Calculated properties

Within PBEsol, Au1 Ge1 Ni2 (space group Fm-3m) (at 3 GPa) is found to have a lattice constant a of 5.884 Å, a density of 12.62 g/cm³, a mean distance to the nearest neighbour of 2.548 Å and a mean distance from the Au site to its 8 nearest neighbours of 2.548 Å.
Co1 Pt2 Rh1 (space group C2/m) was studied in PBEsol, where its magnetic moment equals 0.74 μB/atom.
Within MACE-MPA-0 (machine-learned potential), Co1 Mn1 P1 (space group P-62m) is found to have a formation energy of -0.65 eV/atom.
Ru2GeSi (space group P21) (+0.8% uniaxial strain along [010]) was studied in optB86b-vdW (remark: doubtful: the gap is so narrow that the bands may be crossed or inverted), where its computed smallest direct gap equals 0.265 eV. When unstrained RuSi0.5Ge0.5 (alloy, P213) is measured, the band gap is 0.2 eV (electrical transport).